orthorhombic BaLaGe [Cmcm] by r²SCAN → largest spin moment within a sphere 0.12 μB, best other order less best altermagnet -0.9 meV per magnetic atom
Mn2PtAu6 [C2/m] by r²SCAN → largest spin moment within a sphere 4.26 μB
rhombohedral Co3TeO6 [R3] by r2SCAN+U → largest spin moment within a sphere 2.59 μB [expt.: ordered moment = 2.87 μB (for Co, 1.5 K, neutron powder diffraction)]
RbFe(SeO3)(SeO4) [R-3m] by r2SCAN+U → largest spin moment within a sphere 3.99 μB
tetragonal Hf5TaFe4 [P4/mmm] by r²SCAN → largest spin moment within a sphere 1.15 μB
tetragonal FeZn2Al [I4/mmm] by r²SCAN → largest spin moment within a sphere 2.24 μB
monoclinic Al2VBr8 [C2/m] by r2SCAN+U+rVV10 → largest spin moment within a sphere 2.59 μB
VAgSb [P4/nmm] by r²SCAN → largest spin moment within a sphere 1.44 μB
K2PuW3O12 [R-3m] by r2SCAN+U → largest spin moment within a sphere 3.52 μB
orthorhombic FeRu6Al5 [Immm] by r²SCAN → largest spin moment within a sphere 2.91 μB
tetragonal WFeAl [I4mm] by r²SCAN → largest spin moment within a sphere 1.70 μB
tetragonal Fe3Rh2Pt [P4/mmm] by r²SCAN → largest spin moment within a sphere 3.35 μB